First-principles data

We ran LAK on the (110) surface of zinc-blende AlAs (F-43m) (16.2 Å film) (remark: doubtful: it includes the strain energy of another functional's geometry) and found that its γ<sub>surf</sub> is 0.89 J/m².
When PbSnI<sub>6</sub> (#146) is calculated with rev-vdW-DF2, the calculated energy gap is 0.56 eV.
When Ta substituting for Nb in NbN (Amm2) (under -1.2% of biaxial strain in the (10-10) plane, 6.25% Ta) is calculated with DFT-PBE, the DOS near E<sub>F</sub> (about ±0.4 eV) is 0.128 states/eV per atom.
When the (101) surface of YTi2Ga4 (I4/mmm) (4.2 Å film) is calculated with optB88-vdW (remark: doubtful: it includes the strain energy of another functional's geometry), the γ<sub>surf</sub> is 1.49 J/m².
When the (010) surface of Zn5S2SeTe2 (Imm2) (8.2 Å film) is calculated with Stillinger-Weber (force field), the γ<sub>surf</sub> is 0.87 J/m².
We ran DFT-PBE on a substitutional Cd impurity at the Sc site in ScInN<sub>2</sub> (#166) (1-in-7 replacement) and found that its calculated widest gap in the density of states around E<sub>F</sub> is 1.946 eV and its calculated gap between the highest occupied and lowest unoccupied levels is 0.000 eV.
When a neutral missing O atom (4-fold site) in HfZr<sub>2</sub>TiO<sub>8</sub> (#82) (calculated in a cell of 24 atoms) is calculated with HSEsol, the calculated widest gap in the density of states around E<sub>F</sub> is 2.959 eV and the calculated gap between the highest occupied and lowest unoccupied levels is 1.574 eV.
When the (11-20) facet of CoAg (#187) (8.1 Å thin film) is calculated with DFT-PBE, the electron work function is 4.21 eV.
We ran DFT-r2SCAN on a neutral N self-interstitial in HfZrTiN<sub>3</sub> (#156) (in-plane strain: +1.5% biaxial, plane: (0001), cell size: 24 atoms, μ<sub>i</sub> = μ<sub>i</sub>(pure element)) (remark: doubtful: it includes the strain energy of another functional's geometry) and found that its defect formation energy is 3.57 eV.
When a neutral missing As atom (site 2 of 2) in In<sub>5</sub>P<sub>3</sub>As<sub>2</sub> (#8) (calculated in a cell of 30 atoms) is calculated with DFT-PBEsol (remark: doubtful), the total magnetization of the cell is 0.094 μB and the maximum site-projected spin moment is 0.012 μB.
When PdAuSn2 (P-3m1) is calculated with DFT-PBE, the DOS near E<sub>F</sub> (about ±0.2 eV) is 0.367 states/eV per atom and the average electron speed at the Fermi level is 9.283 10⁵ m/s.
We ran DFT-PBEsol on a neutral missing Zr atom (site 1 of 3) in ZrSiC<sub>2</sub> (#156) (36-atom supercell, elemental reference states) and found that its defect formation energy is 7.08 eV.
When a neutral missing Ga atom in GaAs (gallium monoarsenide) (#166) (calculated in a cell of 28 atoms) is calculated with DFT-r2SCAN, the calculated widest gap in the density of states around E<sub>F</sub> is 0.260 eV and the calculated gap between the highest occupied and lowest unoccupied levels is 0.000 eV. As measured, undoped GaAs (zincblende, F-43m) has a band gap of 1.42 eV (300 K, spectroscopic ellipsometry).
When a substitutional O impurity at the N site (next to 1 Al and 3 Ga) in GaAl<sub>2</sub>N<sub>3</sub> (#186) (16.7% O substitution) is calculated with PW91, the calculated widest gap in the density of states around E<sub>F</sub> is 1.043 eV and the calculated gap between the highest occupied and lowest unoccupied levels is 0.000 eV. Experimentally, GaAl2N3 (alloy, P63mc) has a band gap of 4.87 eV (film, optical transmittance and reflectance).
When Bi substituting for Te in MnTe2 (Pa-3) (6.25% Bi) is calculated with HSEsol, the total magnetization of the cell is 31.98 μB and the maximum site-projected spin moment is 4.266 μB.
When GaAl<sub>6</sub>Sb<sub>7</sub> (#119) is calculated with DFT-PBEsol, the unit cell dimension a is 4.362 angstrom and the c lattice constant is 43.03 angstrom.